Calculations on Pb substituting for Li in Li₂VF₆ (space group P4₂/mnm, tetragonal) (1 in 8) with DFT-HSE06 (remark: doubtful) yield a calculated largest energy gap near the Fermi level of 1.469 eV.
With r2SCAN0, we obtain for Rb₂ScInCl₆ (space group R3̄, rhombohedral) a calculated largest energy gap near the Fermi level of 4.986 eV and a calculated gap between the highest occupied and lowest unoccupied levels of 4.986 eV.
Calculations on the neutral Si self-interstitial in SnSi₁₁ (space group P31m, trigonal) (36-atom cell) with DFT-HSE06 yield a calculated largest energy gap near the Fermi level of 0.551 eV and a calculated gap between the highest occupied and lowest unoccupied levels of 0.000 eV.
With PBEsol0, we obtain for a neutral Al-on-In antisite (site 4 of 5) in In5AlN6 (space group P3m1) (36-atom cell) a calculated largest energy gap near the Fermi level of 1.596 eV and a calculated gap between the highest occupied and lowest unoccupied levels of 1.596 eV.
Calculations on an isolated sheet of InSiTe₃ with DFT-PBEsol yield a calculated largest energy gap near the Fermi level of 0.860 eV and a calculated gap between the highest occupied and lowest unoccupied levels of 0.860 eV.
With DFT-r2SCAN, we obtain for Al substituting for Si in Ti₃SiO₈ (space group P2/m, monoclinic) (1 in 4) a calculated largest energy gap near the Fermi level of 2.016 eV and a calculated gap between the highest occupied and lowest unoccupied levels of 0.000 eV.
Calculations on In₂GaAl₃P₆ (space group P3m1, trigonal) with LAK yield a calculated largest energy gap near the Fermi level of 1.857 eV and a calculated gap between the highest occupied and lowest unoccupied levels of 1.857 eV.
Calculations on the neutral H interstitial in dolomite-type CaB₂SnO₆ (40-atom cell) with DFT-HSE06 yield a calculated largest energy gap near the Fermi level of 3.039 eV, a calculated gap between the highest occupied and lowest unoccupied levels of 1.551 eV and a net μ_spin per cell of 1 μB.
With HSE06+D3(BJ), we obtain for a neutral Hf vacancy (next to 6 S) in Hf₂Sn₃S₄Se₆ (space group P3m1, trigonal) (45-atom cell) a calculated largest energy gap near the Fermi level of 0.203 eV and a calculated gap between the highest occupied and lowest unoccupied levels of 0.203 eV.
With r2SCAN+D4, we obtain for KH3Cu2S2O10 (space group C2/m) a calculated largest energy gap near the Fermi level of 3.193 eV and a calculated gap between the highest occupied and lowest unoccupied levels of 1.225 eV.
Calculations on Nb4Pt5Ge5 (space group C2) with revTPSS yield a calculated largest energy gap near the Fermi level of 0.798 eV and a calculated gap between the highest occupied and lowest unoccupied levels of 0.798 eV.
Experiment gives Bi2Se3 (tetradymite, R-3m) a band gap of 0.27 eV (298 K). Calculations on bismuth(III) selenide (Bi₂Se₃) (space group R3̄c, rhombohedral) with DFT-HSE06 yield a calculated largest energy gap near the Fermi level of 1.210 eV and a calculated gap between the highest occupied and lowest unoccupied levels of 1.210 eV.
Experiment gives undoped Ag2CO3 (monoclinic, P21/m) a band gap of 2.5 eV. Calculations on Zn substituting for C in monoclinic silver(I) carbonate (1 in 6) with DD-r2SCANH yield a calculated largest energy gap near the Fermi level of 1.542 eV and a calculated gap between the highest occupied and lowest unoccupied levels of 0.215 eV.
Experiment gives undoped SnS2 (4-layer polytype, P63mc) a band gap of 2.22 eV (optical absorption). With DFT-HSE06, we obtain for Si substituting for Sn in 4H-tin(IV) sulfide (1 in 8) a calculated largest energy gap near the Fermi level of 1.940 eV and a calculated gap between the highest occupied and lowest unoccupied levels of 1.940 eV.
With DD-RSH-CAM, we obtain for Mg₂Zn₃S₅ (space group Imm2, orthorhombic) a calculated largest energy gap near the Fermi level of 4.496 eV and a calculated gap between the highest occupied and lowest unoccupied levels of 4.496 eV.
Calculations on La₃SbO₇ (space group Cmcm, orthorhombic) with DFT-HSE06 yield a calculated largest energy gap near the Fermi level of 4.709 eV and a calculated gap between the highest occupied and lowest unoccupied levels of 4.709 eV.
With DFT-r2SCAN, we obtain for In substituting for Cd in Na2CdGe2S6 (space group Cc) (1 in 4) a calculated largest energy gap near the Fermi level of 2.497 eV and a calculated gap between the highest occupied and lowest unoccupied levels of 0.000 eV.
With DFT-PBEsol, we obtain for 2H-BaNiO3 (space group P63/mmc) a calculated largest energy gap near the Fermi level of 1.044 eV and a calculated gap between the highest occupied and lowest unoccupied levels of 1.044 eV.
Calculations on a sheet of Hf2SnS5Se with HSEsol yield a calculated largest energy gap near the Fermi level of 1.570 eV and a calculated gap between the highest occupied and lowest unoccupied levels of 1.570 eV.
With DFT-HSE06, we obtain for the neutral H interstitial in RbScS₂O₈ (space group P3̄, trigonal) (36-atom cell) (remark: doubtful: the cells may differ in a second way, such as a distortion that only some of them made, so their differences needn't come from the stated change) a calculated largest energy gap near the Fermi level of 6.087 eV and a calculated gap between the highest occupied and lowest unoccupied levels of 6.087 eV.
With DFT-r2SCAN, we obtain for Ba substituting for La in KLaTi₂O₆ (space group Imm2, orthorhombic) (1 in 4) (remark: doubtful: the moment doesn't fit the electron count, so bands are partly filled on this k-mesh) a calculated largest energy gap near the Fermi level of 2.356 eV and a calculated gap between the highest occupied and lowest unoccupied levels of 0.000 eV.
Calculations on Ir substituting for Co in Sr₃CoC₃N₃ (space group P6₃/m, hexagonal) (1 in 4) with DFT-HSE06 yield a calculated largest energy gap near the Fermi level of 1.695 eV and a calculated gap between the highest occupied and lowest unoccupied levels of 1.695 eV.
With r2SCAN+D3(BJ)-ATM, we obtain for Ga3N2P (space group Cm) a calculated largest energy gap near the Fermi level of 0.544 eV and a calculated gap between the highest occupied and lowest unoccupied levels of 0.544 eV.
With optB88-vdW, we obtain for Pb substituting for Sn in BaAu₂SnS₄ (space group C222₁, orthorhombic) (1 in 4) a calculated largest energy gap near the Fermi level of 0.714 eV and a calculated gap between the highest occupied and lowest unoccupied levels of 0.714 eV.
Calculations on Ag substituting for Na in NaHf2N3 (space group P-3m1) (1 in 4) with DFT-HSE06 yield a calculated largest energy gap near the Fermi level of 2.681 eV and a calculated gap between the highest occupied and lowest unoccupied levels of 2.681 eV.
With DFT-HSE06, we obtain for K₂TeBr₄I₂ (space group I4/m, tetragonal) a calculated largest energy gap near the Fermi level of 2.405 eV and a calculated gap between the highest occupied and lowest unoccupied levels of 2.405 eV.
Calculations on Cu₂GaAlS₂Se₂ (space group C2, monoclinic) with vdW-DF yield a calculated largest energy gap near the Fermi level of 1.265 eV and a calculated gap between the highest occupied and lowest unoccupied levels of 1.265 eV.
With SCAN, we obtain for a neutral Si vacancy (site 1 of 3) in Si₇C (space group I4̄2m, tetragonal) (32-atom cell) a calculated largest energy gap near the Fermi level of 0.350 eV and a calculated gap between the highest occupied and lowest unoccupied levels of 0.000 eV.
With GW (G₀W₀@r2SCAN), we obtain for N substituting for O (next to 1 Pt and 2 Sn) in SnPtO₄ (space group I4₁md, tetragonal) (1 in 16) a calculated largest energy gap near the Fermi level of 1.846 eV and a calculated gap between the highest occupied and lowest unoccupied levels of 1.846 eV.
Calculations on the neutral K self-interstitial in potassium indium tungstate (KInW₂O₈) (space group P3̄m1, trigonal) (36-atom cell) with CAM-B3LYP (remark: doubtful: the k-mesh, or the interpolation on it, may be too coarse) yield a calculated largest energy gap near the Fermi level of 7.179 eV and a calculated gap between the highest occupied and lowest unoccupied levels of 1.690 eV.
With rev-vdW-DF2, we obtain for a neutral Bi interstitial in Bi2InSe4I (space group C2/m) (24-atom cell) a calculated largest energy gap near the Fermi level of 0.420 eV and a calculated gap between the highest occupied and lowest unoccupied levels of 0.000 eV.
With HSE12s, we obtain for Bi substituting for Se in FrLiHgSe2 (space group I-4m2) (1 in 10) a calculated largest energy gap near the Fermi level of 1.095 eV, a calculated gap between the highest occupied and lowest unoccupied levels of 1.095 eV, a net μ_spin per cell of 1 μB and a maximum site-projected spin moment of 0.399 μB.